Computed values

formula & symmetry & system & expt. & method & volume [A^3/atom] \\
\hline
Sr$_{2}$Sn$_{4}$Te$_{5}$S & C2/m, no. 12 & - & - & DFT-LDA & 30.8 \\
BaPtZn & P63/mmc & - & - & GGA-PBEsol & 25.1 \\
CaMgO2 & Pmmn & - & - & BLYP & 12.1 \\
Sc3ZnAl2 & P4/mmm & +3% biaxial strain in the (110) plane & - & SCAN+rVV10 & 19.7 \\
pyrite-type PbO$_{2}$ & Pa$\bar{3}$, no. 205 & - & PbO2 (P42/mnm): volume = 13.87 Å³/atom (diffraction) & DFT-LDA & 12.8 \\
Al$_{5}$P$_{3}$Sb$_{2}$ & I$\bar{4}$m2, no. 119 & - & - & r²SCAN & 23.8 \\
Al$_{3}$N$_{2}$As & P3m1, no. 156 & - & - & GGA-PBEsol & 13.6 \\
RbHS & P2$_{1}$/m, no. 11 & +0.75% equibiaxial strain in (010) & - & DFT-LDA & 23.9 \\
B4 MgSe & - & - & - & r2SCAN-L & 25.9 \\
Al$_{4}$TeS$_{5}$ & P1, no. 1 & - & - & GGA-PBEsol & 22.7 \\
V$_{2}$Pd$_{8}$NiRu & C2/m, no. 12 & +2.4% uniaxial deformation along [010] & - & GGA-PBEsol & 13.9 \\
Zr3Mg2 & R-3m & - & - & r²SCAN & 22.3 \\